Simulation summary

Compound  Space group  Case  Method  Remark  Calculated band-gap energy [eV]  measured
Ir2Nb3Ti3  R32, no. 155  -  HSEsol+SOC  -  0.00  -
AlBP2  R3m, no. 160  [1-100]–[0001] shear strain: +1.2%  HSE06  -  1.30  -
CuSbSiTe4  I-4, no. 82  -  LDA  -  0.00  -
CrFeW2  Fm-3m, no. 225  -  HSE06  -  0.00  -
Sn2OFI  Cmme  -  r2SCAN  -  1.81  -
rock-salt GaN  Fm-3m  -  TASK  -  1.84  GaN (phase not stated): band gap = 3.4 eV (direct, approximate)
Br4RbSTa  C2, no. 5  -  vdW-DF3-opt2  -  1.78  -
GeMg2O6Si  C2/m, no. 12  -  DD-r²SCANH  -  7.34  -
beta-beryllium oxide  -  biaxially strained by +1.2% in the (001) plane  r²SCAN+rVV10  -  7.85  unstrained BeO (wurtzite, P63mc): band gap = 10.6 eV
Ba4SSe3  P4/mmm, no. 123  -  DD-RSH-CAM  -  3.52  -
Hg3Mg2Se3Te2  R3m, no. 160  biaxially strained by -1.5% in the (0001) plane  LDA  -  0.00  -
BaBiFSr  P4/nmm, no. 129  -  HSEsol  -  1.26  -
H6Li2MgZn  R3, no. 146  -  HISS  -  4.10  -
B2NP  P-4m2  at 6 GPa  HSE06  -  1.38  -
C4CuGaN4  P-43m, no. 215  -  HSE06  -  4.69  -
BrCaCl5MgTl2  P1, no. 1  -  evGW@r²SCAN  doubtful: the cells may differ in a second way, such as a distortion that only some of them made, so their differences needn't come from the stated change  6.39  -
AuHfZn2  F-43m, no. 216  using the HfPdZn2 cell parameters  HSE12  -  0.00  -
GePd2SiTi2  R3m, no. 160  biaxially strained by -1.2% in the (0001) plane  HSE06  -  1.00  -
Cd4S3Se  Cm, no. 8  -  rev-vdW-DF2  -  0.73  -
B19 IrW  -  -  optB88-vdW  -  0.00  -
AgCo2Zr2  Immm, no. 71  biaxially strained by -0.75% in the (001) plane  AM05  -  0.00  -
8H-silicon carbide  -  +3% [0001] uniaxial strain  DD-r²SCANH  -  2.85  unstrained SiC (8H, P63mc): band gap = 2.86 eV (indirect, exciton gap)
CdP4Sb4Zn3  P1, no. 1  -  HSEsol  -  0.32  -
cubic thallium hexafluorosilicate  Fm-3m, no. 225  -  LDA  -  4.47  -
ZrTiGe2O8  Immm  at 10 GPa  DD-r²SCANH  -  4.00  -
Ba3Ca2F6Sr  C2/m, no. 12  -  PBEsol  -  0.00  -
AsB4P2Sb  P-4m2, no. 115  -  optB88-vdW  -  0.78  -
PS3Sn  R-3, no. 148  -3% strain along [11-20], no Poisson relaxation  DD-r²SCANH  -  2.22  -
HfMoNb2  P4/mmm, no. 123  [001]–[100] shear strain: +1.5%  LAK  -  0.00  -
Co4N (tetracobalt nitride)  Pm-3m, no. 221  biaxially strained by +0.8% in the (001) plane  LDA  -  0.00  -
anti-ThCr2Si2-type BiGd2O2  -  +0.5% [001] uniaxial strain  BEEF-vdW  -  0.00  -
CsRbCa2As2  P4mm  on the lattice of CsRbCa2P2  HSE06  -  2.19  -